Calculated properties

Task: estimate the PBEsol result for Co1 Ir2 Ru2 (R3m).
Answer: volume per atom 13.1 Å3/atom

Task: estimate the PET-MAD-S 1.6+D3(BJ) (machine-learned potential) result for Hf1 O8 W2 (C2/m) (remark: doubtful: it relaxed to a cell whose proportions differ from the given one's by over 8%).
Answer: volume per atom 14.8 Å3/atom

Task: estimate the AM05 result for Ca1 Li5 Sn1 Zn5 (Cm).
Answer: volume per atom 16.6 Å3/atom

Task: estimate the MACE-MPA-0 (machine-learned potential) result for ordered Zr0.75Ti0.25As (P3m1).
Answer: volume per atom 19.8 Å3/atom

Q: What does rVV10 give for Co3 Sc1 Ti2 (P4/mmm)?
A: The volume per atom is 14.1 Å3/atom.

Task: estimate the r2SCAN result for Ba2 Ir1 O6 Sr1 (C2/m).
Answer: volume per atom 15.8 Å3/atom
Experiment gives Ba2 Ir1 O6 Sr1 (R-3m) a volume of 15.63 Å³/atom (298 K, diffraction).

Task: estimate the r2SCAN result for CoFe3PtNi3 (Cm).
Answer: volume per atom 11.8 Å3/atom

Task: estimate the PET-OMat-S (machine-learned potential) result for Cu8 In3 Ni4 Sn1 (I4mm).
Answer: volume per atom 13.8 Å3/atom

Q: What does PET-OMAD-S+D3(BJ) (machine-learned potential) give for As1 In5 N1 P3 (Cm)?
A: The volume per atom is 22.9 Å3/atom.

Q: What does HSE06 give for Co1 Pd1 Sb2 (P-3m1)?
A: The volume per atom is 18.1 Å3/atom.

Q: What does HSE06 give for Cs1 Rh1 Se2 (R-3m)?
A: The volume per atom is 25.2 Å3/atom.

Q: What does GFN1-xTB (tight binding) give for Nb1 Se4 W1 (Cm)?
A: The volume per atom is 18.1 Å3/atom.

Q: What does r2SCAN give for Ag1 Al3 Cu1 (P-3m1)?
A: The volume per atom is 16.1 Å3/atom.

Task: estimate the r2SCAN result for Be1 Hg2 S3 (Cmc2_1).
Answer: volume per atom 21.4 Å3/atom

Task: estimate the rev-vdW-DF2 result for α-SnSe.
Answer: volume per atom 27.4 Å3/atom
Experiment gives SnSe (Fm-3m) a volume of 27.27 Å³/atom (diffraction).

Task: estimate the SevenNet-l3i5 (machine-learned potential) result for layered perovskite Sr2RuO4.
Answer: volume per atom 14.1 Å3/atom
When it is measured, the volume is 13.64 Å³/atom (diffraction).